First-principles data

hexagonal HfZrCGe (P-6m2, No. 187)
functional: optB88-vdW
electronic density of states near the Fermi level (within about 0.2 eV): 0.357 states/eV per atom

La4Ni3PtBi4 (P-43m)
functional: MACE-MPA-0 (machine-learned potential)
transverse acoustic velocity vT in polycrystalline form: 2.062 km s⁻¹
Debye temperature from elastic wave velocities: 231.3 K

TaV2S5Se (P3m1)
functional: BEEF-vdW
remark: doubtful: it relaxed to a cell whose proportions differ from the given one's by over 8%
volume per atom: 20.3 Å³ per atom

Ta3NbV2N6 (P-6)
functional: PET-OMAD-S (machine-learned potential)
lowest q = 0 optical phonon frequency ν_opt (minus sign if imaginary): 164.4 1/cm

tetragonal Ca2CrO4 (I4/mmm, No. 139)
functional: r²SCAN
volume per atom: 11.6 Å³ per atom

trigonal Y2ZrRh3 (P-3m1, No. 164)
functional: r²SCAN
(ρλ)_c: 14.75 10⁻¹⁶ Ω m²

cubic ordered GaSb0.875P0.125 (F-43m, No. 216)
functional: r²SCAN
frequency of the highest optical mode at Γ in the computed cell: 292.9 1/cm
GaP–GaSb mixing energy (F-43m endmembers as reference): 33.83 meV per atom

tetragonal PtAl4Sn (P4/mmm, No. 123), lattice fixed to that of PtAl4Ge
functional: HSE12s
computed electronic band gap: 0.00 eV

trigonal BeZn7S5Se3 (P3m1, No. 156)
functional: GGA-PBEsol
lowest q = 0 optical phonon frequency ν_opt (minus sign if imaginary): 30.83 1/cm
mean high-frequency relative permittivity: 6.413
κl,avg (300 K): 14.07 W/m·K
phonon thermal conductivity perpendicular to the c-axis at 300 K: 15.73 W/m·K
κL along the c axis at 300 K: 10.77 W/m·K
isotropic average of the lattice thermal conductivity tensor at 300 K in the absence of isotopic disorder: 14.76 W/m·K

hexagonal AgCu2Pt (P-6m2, No. 187)
functional: EAM (force field)
lowest q = 0 optical phonon frequency ν_opt (minus sign if imaginary): 40.02 1/cm

Sc2SnO5 (Cmc21)
functional: optB86b-vdW
computed Eg (direct): 2.316 eV

orthorhombic strontium zinc oxide (Cmcm, No. 63)
functional: B1WC
computed Eg (direct): 3.492 eV
experiment: SrZnO2 (Pnma): band gap 3.95 eV (nanostructure, optical absorption edge)

CaZrTeO6 (P312)
functional: PET-MAD-S 1.6 (machine-learned potential)
compression modulus: 101 GPa

BaSrCu2As2 (P-3m1)
functional: MACE-MPA-0 (machine-learned potential)
remark: without LO-TO splitting
highest Γ-point phonon frequency: 172 1/cm

monoclinic ordered Zn0.25Cd0.5Hg0.25S0.75Se0.25 (Pm, No. 6)
functional: DFT-LDA
remark: doubtful: it includes the strain energy of another functional's geometry
Cd3HgS3Se–Zn3HgS3Se mixing energy (Amm2 endmembers as reference): 14.62 meV per atom

rhombohedral TiNb5C3 (R3, No. 146)
functional: r²SCAN
volume per atom: 13.9 Å³ per atom

tetragonal Sr2Ni2GaGe (P4mm, No. 99)
functional: r2SCAN-L
volume per atom: 22.4 Å³ per atom

tetragonal HfPtPdZn (I-4m2, No. 119)
functional: HSE
computed electronic band gap: 0.00 eV

tetragonal LaNiGa3 (I4mm, No. 107)
functional: SOGGA
volume per atom: 18.1 Å³ per atom

orthorhombic Bi2S2Se (Pnnm, No. 58)
functional: GGA-PBEsol
cell length a: 5.536 Å
b-axis lattice constant: 13.05 Å
length of lattice vector c: 4.069 Å
density: 6.341 g/cm^3
nearest-neighbor distance averaged over all atoms: 2.812 Å

rhombohedral Al2Ni3In (R-3m, No. 166)
functional: WC
electronic density of states near the Fermi level (within about 0.2 eV): 0.484 states/eV per atom

orthorhombic CaHN (Pnma, No. 62)
functional: GGA-PBEsol
directionally averaged hole effective mass (harmonic mean): 0.619 m_0
Voigt–Reuss–Hill shear modulus: 41.84 GPa
Young's modulus (Voigt–Reuss–Hill average): 103.5 GPa
Hill-averaged Poisson ratio: 0.237
isotropic aggregate VP: 6.633 km s⁻¹

tetragonal BaMgAsBr (P4/nmm, No. 129)
functional: HSE
compression modulus: 33 GPa

triclinic SrAg2SiS3Se (P1, No. 1)
functional: DFT-LDA
electron effective mass: 0.23 m_0

Mg3Zn3SSe2Te3 (Pm)
functional: MACE-MPA-0 (machine-learned potential)
ΔEf: -0.82 eV atom⁻¹

tetragonal Sc3Ru2Zn (P4/mmm, No. 123)
functional: r²SCAN
density: 6.518 g/cm^3
nearest-neighbor distance averaged over all atoms: 2.767 Å
cell length a: 3.246 Å
length of lattice vector c: 9.732 Å
⟨dNN⟩ (Zn site, 14-fold coordination): 3.050 Å

rhombohedral PbBi2TiO6 (R3, No. 146), lattice fixed to that of PbBi2ZrO6
functional: r²SCAN
lowest q = 0 optical phonon frequency ν_opt (minus sign if imaginary): 62.88 1/cm

tetragonal Pb4MgTeSe4 (I4/m, No. 87)
functional: PET-OMAD-S (machine-learned potential)
remark: without LO-TO splitting
highest Γ-point phonon frequency: 165 1/cm

triclinic Ta8MnMo (P-1, No. 2), under 10 GPa pressure
functional: DFT-LDA
electronic density of states near the Fermi level (within about 0.2 eV): 0.889 states/eV per atom

tetragonal CaZrSb (P4/nmm, No. 129)
functional: WC
electronic density of states near the Fermi level (within about 0.2 eV): 0.360 states/eV per atom

Ba2Ga3Si (P6/mmm)
functional: HSE
volume per atom: 28.0 Å³ per atom

trigonal Cu2ZrP2 (P-3m1, No. 164)
functional: PET-OMAD-S (machine-learned potential)
Voigt–Reuss–Hill shear modulus: 45.23 GPa
Young's modulus (Voigt–Reuss–Hill average): 121.6 GPa
elastic constant C11: 224.8 GPa
elastic constant C12: 88.68 GPa
elastic constant C13: 82.26 GPa
elastic constant C33: 218.6 GPa